Calculated properties

- tin selenide (space group I4/m): vdW-DF3-opt2 atomic volume 31.9 Å^3/atom; vs measured: SnSe (Fm-3m): volume 27.27 Å³/atom (diffraction)
- lithium chromium selenide (LiCr4Se5) (space group I4/m): r²SCAN+rVV10 atomic volume 18.5 Å^3/atom
- FeGeTe3 (space group Cmc21): r²SCAN+rVV10 ΔEf -0.01 eV atom⁻¹
- anti-Ruddlesden-Popper Ca4Sb2O (space group I4/mmm): r²SCAN+rVV10 ΔEf -1.88 eV atom⁻¹
- cesium copper titanium fluoride (Cs2Cu3TiF12) (space group R-3m): r²SCAN+U crystal density 4.22 g/cc, decomposition energy (negative if stable) -1 meV per atom
- GeVO3 (space group R-3): r²SCAN+U G-modulus 105 GPa, E 270 GPa
- Co-Ni compound CoNi2 (space group P-3m1), (0001) facet: r2SCAN surface energy per unit area 1.97 J m-2
- manganese dioxide (space group Pa-3): r²SCAN+U atomic volume 8.6 Å^3/atom; vs measured: MnO2 (P42/mnm): volume 9.25 Å³/atom (diffraction)